Computed values

When GeSSe (P3m1) is calculated with PBE+D3(BJ), the cell volume per atom is 20.7 Å³ per atom.

When In3GaAsSb3 (Amm2) is calculated with DFT-r2SCAN, the heat of formation is -0.27 eV/atom.

When SnSiGe2 (P3m1) (+1.5% biaxial strain in the (0001) plane) is calculated with GFN1-xTB (tight binding), the cell volume per atom is 26.0 Å³ per atom.

We ran GFN1-xTB (tight binding) on WNbS2Se2 (P3m1) and found that its mean density of states in a window of roughly ±0.2 eV centred on EF is 0.770 states/eV per atom, its elastic constant C11 is 139.1 GPa, its elastic constant C12 is 34.68 GPa, its elastic constant C13 is 16.11 GPa, its elastic constant C33 is 92.75 GPa and its elastic constant C44 is -3.51 GPa.

When In3AlAsSb3 (R3m) is calculated with PBE+D4, the cell volume per atom is 25.5 Å³ per atom.

We ran SevenNet-l3i5 (machine-learned potential) on LuAl3O6 (R3) (+2.25% biaxial strain in the (11-20) plane) and found that its cell volume per atom is 10.0 Å³ per atom.

We ran DFT-PBEsol on TiW (Pm-3m) (+1% biaxial strain in the (001) plane) and found that its minimum optical phonon frequency ω_min at the Γ point (imaginary modes negative) is 240.3 cm-1.

When Pb2HfTiO6 (Pmm2) is calculated with RPBE (remark: doubtful), the hole effective mass (harmonic mean over directions) is 0.567 mₑ.

When a two-dimensional (2D) nanosheet of lead(II) bromide is calculated with DFT-r2SCAN, the hole effective mass (harmonic mean over directions) is 2.164 mₑ and the average two-dimensional elastic modulus E2D is 14.83 N/m.

When BST50 (Fm-3m) is calculated with rigid-ion Morse (force field), the cell volume per atom is 12.5 Å³ per atom.

When a two-dimensional (2D) nanosheet of MoSSe (+0.8% uniaxial strain in its plane, at right angles to a shortest lattice vector) is calculated with DFT-PBE (remark: doubtful), the ionization potential is 6.01 eV.

When Mg2GeSiO6 (Cc) is calculated with DFT (LDA), the theoretical direct band gap is 3.756 eV.

We ran PET-OMat-S (machine-learned potential) on Zr3Te2S (R32) (+1.6% biaxial strain in the (0001) plane) (remark: without LO-TO splitting) and found that its top zone-centre optical mode is 236 cm-1.

We ran optB88-vdW on selenium (P3121) (+2% uniaxial strain along [0001]) and found that its cell volume per atom is 26.8 Å³ per atom. In the lab, unstrained Se (P3121) shows a volume of 26.10 Å³/atom (diffraction).

We ran DFT (LDA) on a two-dimensional (2D) nanosheet of Ti4S4Te3Se (+2.4% biaxial strain in its plane) and found that its mean nearest-neighbour (NN) spacing is 2.481 Å, its thickness between the outermost atoms is 3.101 Å, its shortest Se–X distance (X in the first shell) is 2.547 Å and its first-shell Se bond distance (max.) is 2.547 Å.

We ran DFT-PBEsol on Mg4Ir10CoNiB4 (P4/m) (-2.4% biaxial strain in the (001) plane) and found that its cell volume per atom is 12.1 Å³ per atom.